Computed values

LiMgFeO3 (space group Imm2), -1.5% uniaxial strain along [001] by HSE -> total magnetic moment per atom 0.00 μB/atom
Na2CoS2 (space group #72) by rMS-RPBEl -> electronic density of states near the Fermi level (within about 0.2 eV) 0.502 states/eV per atom, spin polarisation near the Fermi level -99.29 %, largest local magnetic moment (spin contribution) 2.259 Bohr magnetons
Nb2V3Mo (space group R-3m), -3% biaxial strain in the (0001) plane, other dimensions held by mBEEF -> strain energy E_s 41.77 meV atom⁻¹, avg. in-plane stress (+ = tension) -15.89 GPa
wurtzite-derived Zn2PN3, ε_biax = -1% in the (001) plane by HSE -> computed band gap 4.23 eV; vs experiment: unstrained Zn2PN3 (Cmc21): band gap 3.7 eV (powder, diffuse reflectance)